formula, space group, case, theory, remark, result, measured
Zr₂TaNb₅N₅, "Pmm2, #25", "Sb atom occupying a Nb lattice site (site 4 of 5), 1-in-10 replacement", r²SCAN+SOC, doubtful: it includes the strain energy of another functional's geometry, substitutional energy 4.3 eV, -
ordered Mg₀.₅Cd₀.₅S(112̄0) surface, "R3̄m, #166", 15.2 Å thick, LAK, doubtful: it includes the strain energy of another functional's geometry, surface formation energy 0.8 J m⁻², -
WVO₄, "P6̄m2, #187", "F atom occupying an O lattice site (next to 3 W), 1-in-16 replacement", PBE+D3(BJ), doubtful, electronic density of states near the Fermi level (within about 0.4 eV) 0.429 states/eV per atom; spin polarization near the Fermi level -14.80 %, -
Al₂CS(112̄0) surface, "R3m, #160", 3.4 Å thick, PBEsol, -, E_vac − EF 4.7 eV, -
rutile TiO₂, "P4₂/mnm, #136", "neutral Ti monovacancy, 24 atoms per supercell", LDA, -, net spin magnetic moment per cell 0.009 μB; max. atomic spin moment ms 0.024 μB, -
GeSiN₂O(010) surface, "Cm, #8", 7.5 Å thick, PBEsol, -, electron affinity χ 4.8 eV, -
Al₃P₂As(100) surface, "I4̄m2, #119", 7.9 Å thick, PBEsol, doubtful: it includes the strain energy of another functional's geometry, surface formation energy 0.9 J m⁻², -
Hf2S3Se, Cm, -, PBEsol+D3(BJ), -, effective mass of electrons 0.42 m0, -
SrAl₄(100) surface, "I4/mmm, #139", 13.2 Å thick, PET-OMat-S (machine-learned potential), -, surface formation energy 0.7 J m⁻², -
In₄TeSeS₂, "P3m1, #156", "As atom occupying a Te lattice site, 1-in-4 replacement", PBE+D3(BJ), -, substitutional energy 1.0 eV, -
PbCrO4, Cmmm, "(010) surface, 13.4 Å film", PBEsol, -, electronic density of states near the Fermi level (within about 0.2 eV) 0.417 states/eV per atom; spin polarization near the Fermi level 88.90 %; max. atomic spin moment ms 1.992 μB, -
AlInGa₄As₆, "Cm, #8", -, PBEsol, -, calculated band gap Eg 0.5 eV, -
dhcp Pd, P63/mmc, "neutral Pd vacancy (site 2 of 2), 36-atom cell, from the pure elements", r2SCAN, -, formation energy 1.2 eV, -
FeGeSi(010) surface, "Ima2, #46", 11.4 Å thick, PBEsol, -, surface formation energy 1.9 J m⁻², -
RhCuAl2, P4/mmm, "(110) surface, 6.3 Å film", LDA, -, E_vac − EF 4.8 eV, -
IrRu, C2/m, -, MS2, -, electronic density of states near the Fermi level (within about 0.4 eV) 0.909 states/eV per atom, -
Ru2PAs, Pmc21, "(010) surface, 13.0 Å film", PBE, -, electronic density of states near the Fermi level (within about 0.2 eV) 0.509 states/eV per atom, -
SiO₂(010) surface, "Pna2₁, #33", 14.3 Å thick, HSE06@PBE, -, calculated minimum direct band gap 5.652 eV, "bulk SiO2 (P42/mnm): optical gap 8.75 eV (single crystal, 290 K, optical absorption threshold)"
WSeTe, -, "neutral Te monovacancy in a sheet, 36 atoms per supercell, pure elements as reference", r2SCAN, -, formation energy 2.0 eV, -
beta-Y2Si2O7, C2/m, "(110) surface, 5.4 Å film", PBEsol, -, surface formation energy 1.1 J m⁻², -
ordered Ta₀.₅Nb₀.₅C(112̄0) surface, "P6̄m2, #187", 9.3 Å thick, PBE, -, electronic density of states near the Fermi level (within about 0.2 eV) 0.655 states/eV per atom, -
ZrTiN, "Pmn2₁, #31", "neutral Ti-on-Zr antisite defect, 24 atoms per supercell", r2SCAN, -, mean radial shift ⟨Δr⟩ of the defect's first neighbours (negative if inward) -0.078 angstrom; greatest distance moved by any host atom 0.094 angstrom, -
HfPdBi(110) surface, "I4mm, #107", 7.2 Å thick, PBE, -, surface formation energy 1.0 J m⁻², -
PdTe2, Pa-3, -, PBE, -, enthalpy of formation -0.3 eV/atom, "PdTe2 (P-3m1): formation enthalpy -75.75 kJ/mol (298.15 K, solution calorimetry)"
ordered WSe₁.₂₅Te₀.₇₅, "Pm, #6", -, rVV10, -, unit-cell edge length a 5.940 angstrom; length of lattice vector b 3.442 angstrom; cell length c 13.73 angstrom, -
ordered InP₀.₅As₀.₅(112̄0) surface, "P3m1, #156", 4.2 Å thick, MACE-MPA-0 (machine-learned potential), -, surface formation energy 0.4 J m⁻², -
ordered Ge₀.₇₅Si₀.₂₅, "Cm, #8", -, PBEsol, -, mean atomic volume 22 Å3/atom, -
TiMoAl₁₀, "R3̄, #148", "Ge atom occupying an Al lattice site (next to 9 Al and 3 Ti), 1-in-40 replacement", PBE, -, substitutional energy 0.2 eV, -
InGa2Al2Sb5, R3m, -, PET-OMAD-S (machine-learned potential), -, wavenumber of the lowest-lying optical phonon at the Brillouin zone centre (negative if imaginary) 28.17 cm⁻¹, -
Te, P3121, "Bi substituting for Te, 1 in 27", PBE, -, substitutional energy -0.1 eV, -
MoSeTe, "R3m, #160", "2D form, number of layers: 1", rVV10, doubtful, ionization potential 5.6 eV, -
Zn2PI, P3m1, "(11-20) surface, 4.0 Å film", PBE0@PBE, -, electron affinity χ 2.4 eV, -